First-principles data

[r2SCAN+rVV10] NaBiFe2O5 (P4/mmm): volume = 12.5 Å³ per atom
[GGA-PBEsol] ReBe16B6 (Fd-3m): volume = 7.5 Å³ per atom
[GGA-PBE] BaSrAg2As2 (P-3m1): volume = 26.9 Å³ per atom
[r²SCAN] NaMo2O4 (P-1): volume = 12.0 Å³ per atom
[GGA-PBE] ZrCoSi3 (Cmmm): volume = 15.1 Å³ per atom
[r2SCAN+U] CuMg3NiO5 (Cm): volume = 9.3 Å³ per atom
[r²SCAN] Mn2Co3IrSi2 (P-4m2): volume = 11.6 Å³ per atom
[GGA-PBE] β-Ag2MoO4: volume = 15.0 Å³ per atom; vs experimental value: volume 14.45 Å³/atom (298 K, diffraction)
[r²SCAN] EuIr2 (Fd-3m): volume = 18.4 Å³ per atom
[GGA-PBE] BaRh2B2 (I4/mmm): volume = 17.7 Å³ per atom; vs experimental value: volume 17.24 Å³/atom (diffraction)
[r2SCAN+rVV10] La2ICl2 (C2/m): volume = 33.0 Å³ per atom
[r²SCAN] Na3RhH4 (Cmcm): volume = 13.3 Å³ per atom